Computed values

At the LDA (VWN) level, Fe1 Mn1 O2 (No. 141) shows a N(E) within ~0.2 eV of EF of 0.790 states/eV per atom, a spin polarization around the Fermi energy of -39.15 % and a max. atomic spin moment ms of 4.051 μ_B.
According to PBEsol, the (0 1 0) Ge1 Ir1 surface (No. 62) (thickness t = 5.3 Å) has a N(E) within ~0.2 eV of EF of 0.440 states/eV per atom.
According to PBEsol, the (0 0 1) fcc nickel surface (thickness t = 3.5 Å) has a N(E) within ~0.2 eV of EF of 1.705 states/eV per atom, a spin polarization around the Fermi energy of -79.11 % and a max. atomic spin moment ms of 0.760 μ_B.
According to PBEsol, a (110) film of AuInSn2 (about 7 Å thick (on the ordered crystal's own axes), with Ag for the outermost In) (remark: doubtful) has a N(E) within ~0.2 eV of EF of 0.483 states/eV per atom.
At the vdW-DF-C09 level, 2H-tantalum(IV) sulfide shows a N(E) within ~0.2 eV of EF of 0.756 states/eV per atom.
At the PBEsol level, the (0 1 0) P1 Pd1 Te1 surface (No. 8) (thickness t = 9.1 Å) shows a N(E) within ~0.2 eV of EF of 0.441 states/eV per atom.
When Au4 Cr1 (I4/m) is measured, the ordered moment is 3.2 μB (Au4X structure, for Cr, literature magnetic measurement). At the LDA level, Au4 Cr1 (No. 87) shows a N(E) within ~0.2 eV of EF of 0.567 states/eV per atom, a spin polarization around the Fermi energy of 36.78 % and a max. atomic spin moment ms of 3.373 μ_B.
According to PBEsol, the (10-10) C1 Re2 surface (No. 194) (thickness t = 9.9 Å) has a N(E) within ~0.2 eV of EF of 0.492 states/eV per atom.